DFT results

## orthorhombic CuAsTe in Pnma
r²SCAN+rVV10 results
volume: 24.3 Å³ per atom

## tetragonal AgHg₂AlTe₄ in I4̄2m
r2SCAN meta-GGA results
energy of formation: -0.32 eV per atom

## tetragonal CuAl₃As₂Se₂ in P4̄m2, gap: HSE06, wavelength: 1550, thickness: 500
r²SCAN with independent particles and HSE06's gap results
spread of the onset of absorption between polarisations: 0.27 eV
absorption coefficient at 1550 nm: 0.00 per μm
limiting solar efficiency of a film 500 nm thick: 16.4 %
electronic permittivity by independent particles: 7.06

## cubic KClO4 in F-43m
HSE06 hybrid DFT results
calculated least direct gap: 7.14 eV
experimental value: KClO4 (Pnma): band gap = 6.0 eV (approximate value)

## Sm2Mo2C3 in C2/m
r2SCAN meta-GGA results
ratio of the second-greatest to the greatest of the three principal plasma energies: 0.98
share of sunlight that a flat surface absorbs: 53 %
transmittance of daylight through a film 200 nm thick: 0.00 %
plasmonic quality −ε1/ε2 at 555 nm: 0.00
reflectance at 555 nm: 42 %
contrast of the reflectance between polarisations at 555 nm: 7 points

## monoclinic K₂TeOF₄ in C2/c
r²SCAN+rVV10 results
volume: 17.2 Å³ per atom
experimental value: K2TeOF4 (Cmcm): volume = 17.95 Å³/atom (diffraction)

## hexagonal Lu₃NiGa₅ in P6̄2m
r2SCAN meta-GGA results
density: 9.54 g/cm³
energy above competing phases: -26 meV/atom
cohesive energy: 4.23 eV/atom
states at Fermi level: 0.24 per eV per atom

## Pt8Ga2As in P4/mmm
r2SCAN meta-GGA results
density: 17.34 g/cm³
energy above competing phases: 19 meV/atom
cohesive energy: 5.30 eV/atom
states at Fermi level: 0.48 per eV per atom

## Nb9Mo7 in Pm-3m
r2SCAN meta-GGA results
phonon-limited resistivity at 300 K along the best direction: 5.66 μΩ cm

## TiCrAs2 in P-3m1
r2SCAN meta-GGA results
net moment: 0.00 μB per atom

## cubic PdSbTe in P2₁3, spin-orbit: if heavy
the bands' velocities (r²SCAN, with PBEsol's spin-orbit correction) results
plasma energy in r2SCAN, with any correction for spin-orbit coupling: 3.59 eV

## monoclinic La₃Cu₂In₃(101̄) in C2/m
r2SCAN meta-GGA results
work function: 3.18 eV